PBE+U gives rock-salt EuO (+0.5% axial strain in the [111] direction) a largest atomic spin magnetic moment of 6.847 Bohr magnetons. Measurements on unstrained EuO (rock salt, Fm-3m) find an ordered moment of 6.9 μB (for Eu).

MS2 predicts that tetragonal Ni2AlSb (space group P4mm) ((100) in-plane biaxial strain of +3%) has an average DOS within approximately ±0.2 eV of the Fermi level of 0.362 states/eV per atom and a Fermi velocity averaged over the Fermi surface of 5.103 10⁵ m/s.

SevenNet-l3i5 (machine-learned potential) predicts that tetragonal SiZrO4 (space group I-4m2) ((001) in-plane biaxial strain of -3.6%) (remark: without LO-TO splitting) has a top zone-centre optical mode of 813 cm-1. As measured, unstrained SiZrO4 (zircon, tetragonal, I41/amd) has a highest zone-centre phonon of 1008 cm⁻¹ (Raman spectroscopy).

r2SCAN predicts that tetragonal InAgSi2O6 (space group I-42m) has a V/N of 9 Å³/atom.

r2SCAN predicts that Co2Al5 (space group P63/mmc) (-3% biaxial strain in the (0001) plane) has an average DOS within approximately ±0.4 eV of the Fermi level of 0.243 states/eV per atom, an E_strained − E_unstrained of 24.90 meV atom⁻¹ and an average in-plane stress (σ_xx + σ_yy)/2 (tensile > 0) of -10.14 GPa.

PW91 predicts that a free-standing 2D crystal of CdI2 (under an in-plane biaxial strain of +2%) has a directional harmonic mean hole mass ⟨1/m_h*⟩⁻¹ of 0.687 m_e, an E_strained − E_unstrained of 3.828 meV atom⁻¹ and a mean in-plane 2D stress (positive = tensile) of 0.596 N/m.

r2SCAN predicts that tetragonal LaFeSi (space group P4/nmm) (-4.5% axial strain in the [001] direction) (remark: without LO-TO splitting) has a top zone-centre optical mode of 374 cm-1.

PBE predicts that hexagonal CuAl (space group P-6m2) (-1.5% axial strain in the [0001] direction) has an average DOS within approximately ±0.2 eV of the Fermi level of 0.249 states/eV per atom, a Fermi velocity averaged over the Fermi surface of 8.608 10⁵ m/s, an E_strained − E_unstrained of 2.029 meV atom⁻¹ and a longitudinal stress in uniaxial tension (+) or compression (−) of -3.140 GPa.

PET-OMat-S (machine-learned potential) predicts that FeB-type TiSi (space group Pnma) (-3.6% uniaxial strain along [100], other dimensions held) has an E_strained − E_unstrained of 13.57 meV atom⁻¹ and a longitudinal stress in uniaxial tension (+) or compression (−) of -8.303 GPa.

AM05 gives tetragonal LiNbO3 (space group P4mm) a formation energy of -2.5 eV/atom. In experiments on LiNbO3 (R3c), the formation enthalpy is -1338 kJ/mol.

PBE predicts that GaAlSb2 (space group Pmc21) (+5.4% shear strain between [100] and [010]) has an E_strained − E_unstrained of 8.092 meV atom⁻¹ and a shear stress τ of 1.585 GPa.

PBE gives orthorhombic ordered In0.5Ga0.5P0.5Sb0.5 (space group Pmm2) ((100) in-plane biaxial strain of -1.2%) a lowest optical-branch frequency at the BZ center (negative for an imaginary mode) of 53.34 cm-1.

PBEsol predicts that cubic LiIn (space group Pm-3m) has an average DOS within approximately ±0.2 eV of the Fermi level of 0.290 states/eV per atom and a Fermi velocity averaged over the Fermi surface of 12.42 10⁵ m/s.

r2SCAN gives cubic Au3NbSe4 (space group P-43m) (remark: doubtful) a static dielectric constant ε_0 of 8.

PBE+D3(BJ) gives trigonal VReS4 (space group P-3m1) a magnetic moment of 0.1 Bohr magnetons per atom.

SevenNet-0 (machine-learned potential) gives a free-standing 2D crystal of AgCrP2Se6 (uniaxial strain ε_yy = +2.4%, y in-plane and ⊥ shortest lattice vector) an E_strained − E_unstrained of 1.458 meV atom⁻¹ and a uniaxial stress (tension positive) of 0.553 N/m.